With r2SCAN meta-GGA, we obtain for CrCs2I6In(110) [Fm-3m] (8.3 Å film) (remark: not the ground state) a magnetic moment of 0.30 μB per atom.
Calculations on Si substituting for Ga (next to 1 Ga, 1 S and 2 Te) in a sheet of Ga2TeS (1 in 16) with HSE06 hybrid DFT (remark: doubtful) yield a work function of 3.47 eV.
Calculations on CdPb3SSe3(010) [Cm] (4.2 Å film) with HSE06 hybrid DFT yield an ionization energy of 5.34 eV.
Calculations on O6RuSr2Ta [Fm-3m] with PBEsol+DMFT yield a largest lasting moment of a d shell in the paramagnet of 0.860 μB and a largest instantaneous moment of a d shell of 1.375 μB.
With PET-OMat-S (machine-learned potential), we obtain for a Cl-for-Se substitution (site 1 of 3) in S2Se6TaW3 [Pmm2] (1 in 12) (remark: doubtful: it includes the strain energy of another functional's geometry) a substitution energy of 0.51 eV.
Calculations on a neutral Y-on-In antisite in InN2Y3 [P63/mmc] (36-atom cell, from the pure elements) with MACE-MPA-0 (machine-learned potential) yield a formation energy of 1.02 eV.
With r2SCAN meta-GGA, we obtain for NaFeS2O8 [C2/m] (remark: not the ground state) a lattice constant a of 8.020 Å and a lattice constant b of 5.202 Å. In experiments on it, a = 8.02, b = 5.14, c = 7.18 Å (on the paper's own axes).
Calculations on Cu5Ga6ScSi [Cm] (close pair) with HSEsol yield a density of states within about 0.4 eV of the Fermi level of 0.214 states/eV per atom.
Calculations on Zr substituting for Nb (next to 4 Nb and 8 Pt) in Nb4RhPt3 [P4/mmm] (1 in 16) with vdW-DF3-opt1 (remark: doubtful: it includes the strain energy of another functional's geometry) yield a substitution energy of -0.46 eV.
Calculations on Ti2Pt3S5Se5 [Cm] with r2SCAN+D3(BJ) yield a volume of 20.7 Å³ per atom.
With r2SCAN meta-GGA, we obtain for a neutral Pt monovacancy (12-fold site) in PPt3Y [Pm] (30-atom cell, from the pure elements) a formation energy of 1.74 eV.
With r2SCAN meta-GGA, we obtain for a neutral Se monovacancy (next to 1 Cd and 3 Zn) in CdSe2TeZn2 [Cm] (36-atom cell, from the pure elements) a formation energy of 3.42 eV.
With HSE06+D3(BJ), we obtain for neutral O at an interstitial site in As2Ge3P [C2/m] (36-atom cell, from the pure elements) (remark: doubtful: it includes the strain energy of another functional's geometry) a formation energy of -1.90 eV.
Calculations on Ag2BaSrZn2(11-20) [P-3m1] (4.6 Å film) with HSE06 hybrid DFT yield a work function of 3.20 eV.
Calculations on Pt substituting for Ni (next to 4 Ni and 8 Zn) in FeNi4Zn3 [P4/mmm] (12.5% Pt) with PBEsol+DMFT yield a largest lasting moment of a d shell in the paramagnet of 2.354 μB and a largest instantaneous moment of a d shell of 2.650 μB.
Calculations on H6Li2Pt(111) [Fm-3m] (11.4 Å film) with GGA-PBEsol yield an electron affinity of 3.08 eV.